PET-OMat-S (machine-learned potential) run on tetragonal AgV2Sb3 (P-4m2) finished: minimum optical phonon frequency ω_min at the Γ point (imaginary modes negative) = 65.16 1/cm
PBEsol run on T1-phase NaNbO3 (Cmcm), -1.5% biaxial strain in the (001) plane (remark: doubtful) finished: harmonic average of the effective mass of holes over crystal directions = 1.739 m_0
PBEsol run on trigonal ordered In0.5Ga0.5N (P3m1), +2% equibiaxial strain in (10-10), other strain components zero finished: ΔE vs. the undeformed cell = 11.46 meV per atom, mean in-plane stress (negative in compression) = 6.783 GPa
r2SCAN run on Rb2PtGe2 (P-3m1) (remark: doubtful: the gap is so narrow that the bands may be crossed or inverted) finished: calculated min. direct gap = 0.147 eV
r²SCAN+rVV10 run on antiperovskite Ca3SnO (Pm-3m), uniaxially strained by +2.25% along [001] finished: ΔE vs. the undeformed cell = 3.990 meV per atom, longitudinal stress in uniaxial tension (+) or compression (−) = 2.383 GPa
PBE run on orthorhombic Sc2PBr2Cl (Pmmm), biaxially strained by +1% in the (010) plane finished: cell volume per atom = 25.3 Å³ per atom
PBEsol run on one-dimensional long-period superstructure PdCu3 (P4/mmm), shear strain of +1.8% between the [001] and [100] directions finished: calculated VBM–CBM gap = 0.00 eV; vs experiment: unstrained PdCu3 (Fm-3m): band gap 0 eV (a metal, no gap)
TPSS run on tetragonal GeSb2Te4 (I-4m2) (remark: doubtful: it includes the strain energy of another functional's geometry) finished: enthalpy of formation = -0.01 eV/atom; vs experiment: GeSb2Te4 (phase not stated): formation enthalpy -92 kJ/mol
MACE-MPA-0 (machine-learned potential) run on MgAgAs-type LuAuSn, pressure: 1 GPa finished: minimum optical phonon frequency ω_min at the Γ point (imaginary modes negative) = 117.8 1/cm
LDA run on cubic SrTiO3, biaxially strained by -0.8% in the (001) plane (remark: doubtful) finished: minimum optical phonon frequency ω_min at the Γ point (imaginary modes negative) = -71.71 1/cm
LDA run on Ge2Sb2Te5 (R3m) finished: cell volume per atom = 29.3 Å³ per atom
PBE+U run on orthorhombic Ni2Mn3O8 (Cmce) finished: maximum atom-resolved spin moment = 3.090 μB
PBEsol+D3(BJ) run on cubic NaLaSn2O6 (Fm-3m), pressure: 12 GPa (remark: doubtful: it includes the strain energy of another functional's geometry) finished: H − H(P4/mmm) = 93.67 meV per atom
PBEsol run on orthorhombic Mg2TlAlCl8 (Cmmm) finished: enthalpy of formation = -1.50 eV/atom
LDA run on monoclinic ordered Ga0.875Al0.125N (Cm), uniaxially strained by -1% along [010] finished: harmonic average of the effective mass of holes over crystal directions = 0.455 m_0
PBEsol run on orthorhombic MnFe3Ni3Co (Pmm2), pressure: 9 GPa finished: maximum first-shell bond length around cobalt = 2.797 Å, volume change = -4.592 %
PET-MAD-S 1.6 (machine-learned potential) run on monoclinic AuB3P3 (Pm) finished: cell volume per atom = 16.5 Å³ per atom
PBEsol run on rhombohedral NiAl3 (R-3m), biaxially strained by +0.75% in the (0001) plane (remark: doubtful) finished: Fermi-surface average of v_F = 6.530 10⁵ m/s
PBE+U run on monoclinic NaInW2O8 (P2) finished: cell volume per atom = 12.7 Å³ per atom; vs experiment: NaInW2O8 (P2/c): volume 12.27 Å³/atom (diffraction)
PBE+D3(BJ) run on monoclinic ordered In0.75Ga0.25S (Pm), at the lattice parameters of In3GaSe4 finished: calculated min. direct gap = 0.444 eV
PBE run on rhombohedral AuInTeSe (R3m), at the lattice parameters of AuBiTeSe finished: average DOS within approximately ±0.2 eV of the Fermi level = 0.597 states/eV per atom, Fermi-surface average of v_F = 5.146 10⁵ m/s
SevenNet-0 (machine-learned potential) run on tetragonal Ba3TaTi2O9 (P4/mmm) finished: cell volume per atom = 13.6 Å³ per atom
HSE06@PBE run on LiI (Fm-3m), -3% biaxial strain in the (001) plane, other dimensions held finished: calculated min. direct gap = 5.708 eV; vs experiment: unstrained LiI (NaCl structure, Fm-3m): band gap 6.1 eV
MACE-MPA-0 (machine-learned potential) run on rhombohedral LiAlC2O6 (R-3) finished: arithmetic mean of the Voigt and Reuss shear moduli = 45.02 GPa, polycrystalline Young's modulus (Hill) = 111.9 GPa, second-order elastic constant C11 = 226.6 GPa, second-order elastic constant C12 = 38.26 GPa, second-order elastic constant C13 = 10.94 GPa, second-order elastic constant C33 = 119.5 GPa
MACE-MPA-0 (machine-learned potential) run on monoclinic Si2GeO6 (C2) (remark: without LO-TO splitting) finished: maximum zone-center phonon frequency (no LO-TO splitting) = 1084 1/cm
LDA run on trigonal SbBP2 (P-3m1) finished: minimum optical phonon frequency ω_min at the Γ point (imaginary modes negative) = -47.88 1/cm
PBE run on GaAl3N4 (Pmc21), Pmc21 order with 42% unlike pairs finished: enthalpy of formation = -1.17 eV/atom
r²SCAN+rVV10 run on orthorhombic MnHfO2Br2 (Cmm2) finished: magnetic moment per atom = 0.00 μB/atom
LDA run on orthorhombic NbW3Te8 (Pmm2) (remark: doubtful) finished: average DOS within approximately ±0.4 eV of the Fermi level = 0.314 states/eV per atom
MACE-MPA-0 (machine-learned potential) run on Cd3Zn3S5Se (P3m1) (remark: without LO-TO splitting) finished: maximum zone-center phonon frequency (no LO-TO splitting) = 305 1/cm
PBE run on Pb3ZrTi2O9 (P4mm), +0.8% uniaxial strain along [001] finished: cell volume per atom = 14.5 Å³ per atom
LDA run on trigonal PtSeS (P3m1), biaxially strained by +3% in the (0001) plane finished: calculated VBM–CBM gap = 0.00 eV